tetragonal Bi4Y2O8Te (space group P4_2/mcm); r2SCAN+rVV10; theoretical smallest valence-to-conduction band separation at the same k-point: 0.90 eV
cubic Hg3MgSe4 (space group P-43m); the study of doping limits (r2SCAN+rVV10, against HSE06's band edges); E_C − E_F at the n-type doping limit: -0.57 eV; p-type doping limit above the VBM: 0.08 eV
CoNiBeSi (space group P4/nmm); r²SCAN; max. atomic moment: 0.71 μB; saturation magnetization: 0.22 T; absolute value of the spin polarization at E_F: 27 %; energy of the lowest non-ferromagnetic order relative to the ferromagnetic state: 27.5 meV per magnetic atom
Na2Pt(OH)6 (space group P-3); r2SCAN+rVV10; theoretical band gap: 3.03 eV
monoclinic V2Mg3O5 (space group C2/m); r2SCAN+U; formation enthalpy: -2.67 eV/atom
tetragonal Y2NaO2 (001) (space group I4/mmm); r2SCAN+rVV10; surface energy: 0.43 J m⁻²
CoGaB (space group Cmcm), (010) surface, no spin; r²SCAN; work function: 4.88 eV
monoclinic titanium(IV) oxide (TiO2) (space group Cm); r²SCAN; cell volume per atom: 11.6 Å3/atom [experiment: TiO2 (P42/mnm): volume 10.39 Å³/atom (300 K, diffraction)]
rhombohedral VSr3LiO6 (space group R-3c), ion: O, by: vacancy, directions: 3; a learned potential (on structures that it relaxed and DFT didn't); E_m(V_O) for 3D percolation (MLIP): 0.73 eV
monoclinic Y8CuSc7O32 (space group Cm); HSE; theoretical band gap: 1.73 eV
orthorhombic copper metagermanate (001); r2SCAN+U; surface energy: 0.21 J m⁻²
rhombohedral Mg3Ca3Te2O12 (space group R3); HSE; theoretical band gap: 4.88 eV
trigonal Be2SeS (space group P3m1); HSE; theoretical smallest valence-to-conduction band separation at the same k-point: 4.84 eV; theoretical band-gap energy (incl. SOC): 3.76 eV; theoretical density: 3.42 g/cm3; decomposition energy (negative if stable): 25 meV atom⁻¹
trigonal BeZn3Te4 (space group P3m1); r²SCAN; electronic part of the relative permittivity at the r²SCAN level: 7.42
orthorhombic PbVNi2 (space group Pmm2); r²SCAN; net magnetization: 0.00 Bohr magnetons per atom
rhombohedral Y3O4F (space group R-3m); HSE; theoretical band gap: 5.89 eV
tetragonal Cd3TeI4 (space group I-4m2); r2SCAN+rVV10; formation enthalpy: -0.63 eV/atom
monoclinic TaGaCs2Se4S (space group P2_1); r2SCAN+rVV10; theoretical density: 5.11 g/cm3; decomposition energy (negative if stable): 18 meV atom⁻¹; cohesive energy E_c: 4.18 eV/atom
Rb2HgCd2Te4 (space group Ibam); G0W0 with spin-orbit coupling; theoretical band gap: 2.18 eV
cubic InPdMg (110) (space group F-43m); GGA-PBEsol; work function: 4.03 eV
LiNiF6 (space group R-3); r2SCAN+U+rVV10; theoretical density: 3.70 g/cm3; decomposition energy (negative if stable): 95 meV atom⁻¹; total DOS at the Fermi energy: 0.59 per eV per atom
rhombohedral Pt15Ba4K4 (space group R3m), hydrogen at an interstitial site; r²SCAN; net spin moment change of the simulation cell after inserting one hydrogen atom: 0.00 μB
monoclinic TaMg2YO6 (space group Pc); r²SCAN; theoretical band gap: 4.85 eV
rhombohedral Pt2Zr3N2 (space group R-3m); r²SCAN; net magnetization: 0.12 Bohr magnetons per atom
rhombohedral CuTi28C24 (space group R-3), no spin; r²SCAN; theoretical density: 4.84 g/cm3; cohesive energy E_c: 6.92 eV/atom; total DOS at the Fermi energy: 0.216 per eV per atom
hexagonal ZnMo2N (0001) (space group P6_3/mmc); GGA-PBEsol; surface energy: 1.95 J m⁻²
K12Hg2AsTe5 (space group R-3m); r2SCAN+rVV10; bulk elastic modulus: 16 GPa
orthorhombic CuBaSi (101) (space group Pnma); r²SCAN; surface energy: 0.56 J m⁻²
VPO2F6 (space group P1); r2SCAN+rVV10; cell volume per atom: 12.2 Å3/atom
rhombohedral SbB3O6 (space group R3); HSE; formation enthalpy: -2.19 eV/atom
cubic GdTlSe2 (space group Fd-3m); r²SCAN; cell volume per atom: 29.6 Å3/atom
Na4Sn3GeP4 (space group R3m); r2SCAN+rVV10; cell volume per atom: 24.6 Å3/atom